Calculated properties

* MnCoSeTe (space group P3m1, trigonal), uniaxial strain ε = +0.5% along [0001]: PET-OMat-S (machine-learned potential) strain energy 0.086 meV per atom, σ_uniaxial (tensile > 0) 0.298 GPa
* Mo2CoNiSi2 (space group R-3m, rhombohedral): AM05 net magnetic moment μ 0.20 μB per atom
* Ga3AlN4 (space group Amm2), +2% uniaxial strain along [010]: PBEsol V/N 11.2 Å³ per atom
* platinum dioxide, two-dimensional crystal, both in-plane lattice constants changed by +0.8%: PW91 electron affinity χ 5.63 eV
* CuAu-I Ga0.5Al0.5As, (001) in-plane biaxial strain of +2%, no out-of-plane cell relaxation: PBE strain energy 8.060 meV per atom, mean biaxial stress (tension positive) 2.694 GPa
* Pb2InN (space group Cmcm, orthorhombic): LDA formation energy from the elements 0.19 eV/atom
* As2ScB3N6 (space group P3m1, trigonal), at a pressure of 8 GPa: PBE+D3(BJ) N(E) within ~0.4 eV of EF 0.255 states/eV per atom
* diopside (CaMgSi2O6) (space group C2/c), -1% biaxial strain in the (001) plane: LDA V/N 10.5 Å³ per atom [measured: unstrained CaMgSi2O6 (C2/c): volume = 10.96 Å³/atom (297 K, diffraction)]